Compound, Symmetry, Method, Volume per atom [Å³/atom], observed
rutile chromium(IV) oxide, P4_2/mnm, r²SCANh, 9.3, volume = 9.50 Å³/atom (diffraction)